{"formula": "Ba2HgO6W", "sg": "I4/m", "xc": "a calculation of effective masses (r2SCAN on HSE06's structure, without spin-orbit coupling)", "r²SCAN mean hole effective mass m_h* [m₀]": 0.85, "electron effective mass for density of states calculations [m₀]": 0.61, "minimum directional electron effective mass [m₀]": 0.37, "heaviest principal electron mass [m₀]": 0.43, "energy separation to the next conduction band at the CBM [eV]": 1.02, "DOS effective mass m_d* for holes [m₀]": 5.01}
{"formula": "ClF4H4K", "sg": "C2", "case": "gap: G0W0, wavelength: 157, thickness: 500", "xc": "r2SCAN+rVV10 with independent particles and G0W0's gap, where absorption reaches 1 per μm", "photon energy at which the absorption coefficient reaches 1 μm⁻¹ [eV]": 10.47}
{"formula": "HgPd2PtS4", "sg": "P21/c", "xc": "r2SCAN", "heat of formation [eV atom⁻¹]": -0.42}
{"formula": "BiF4Sr3", "sg": "P4/mmm", "xc": "r2SCAN", "density ρ [g/cm^3]": 5.43, "formation energy ΔE_cp relative to the most competing phases [meV atom⁻¹]": -7, "cohesion energy [eV atom⁻¹]": 4.84, "total DOS at the Fermi energy [per eV per atom]": 0.09}
{"formula": "CaNa2O4Si", "sg": "I-4", "xc": "r2SCAN", "heat of formation [eV atom⁻¹]": -2.67}
{"formula": "Mg3O4Zn", "sg": "Cmmm", "xc": "r2SCAN", "electron effective mass for density of states calculations [m₀]": 0.33, "minimum directional electron effective mass [m₀]": 0.33, "heaviest principal electron mass [m₀]": 0.34, "energy separation to the next conduction band at the CBM [eV]": 3.68, "DOS effective mass m_d* for holes [m₀]": 18.11, "lowest hole effective mass in any crystal direction [m₀]": 2.31}
{"formula": "BiCuPt", "sg": "F-43m", "xc": "r2SCAN+rVV10", "heat of formation [eV atom⁻¹]": -0.02}
{"formula": "Zn3SiO5", "sg": "R3m", "xc": "HSE06", "formation energy ΔE_cp relative to the most competing phases [meV atom⁻¹]": 70}
{"formula": "Ga5La3O14Sn", "sg": "P321", "xc": "r2SCAN", "volume per atom [Å³/atom]": 13.3, "lab value": "volume = 13.19 Å³/atom (diffraction)"}
{"formula": "LiMg3Au4Ge4", "sg": "I-42m", "case": "no spin", "xc": "r2SCAN", "heat of formation [eV atom⁻¹]": -0.34}
{"formula": "Ca2Si2I", "sg": "P63/mmc", "xc": "r2SCAN+rVV10", "magnetization M [μ_B/atom]": 0.00}
{"formula": "hexagonal LiSbZn", "sg": "P6_3mc", "xc": "HSE06", "ε_inf": 13.83, "lowest zone-center optical phonon frequency [cm⁻¹]": 65, "highest Γ-point phonon frequency including LO–TO splitting [cm⁻¹]": 264}
{"formula": "Rh3SrTl5", "sg": "P6/mmm", "xc": "r2SCAN", "density ρ [g/cm^3]": 10.66, "cohesion energy [eV atom⁻¹]": 3.28, "total DOS at the Fermi energy [per eV per atom]": 0.505}
{"formula": "Cl3CsMg", "sg": "P6_3/mmc", "xc": "r2SCAN+rVV10", "heat of formation [eV atom⁻¹]": -2.35}
{"formula": "BaCl4Pb", "sg": "P4/mmm", "xc": "r2SCAN", "computed band gap E_g [eV]": 3.69}
{"formula": "LiO9ReV2", "sg": "P-3m1", "xc": "r2SCAN", "density ρ [g/cm^3]": 3.51, "formation energy ΔE_cp relative to the most competing phases [meV atom⁻¹]": 42, "cohesion energy [eV atom⁻¹]": 5.60}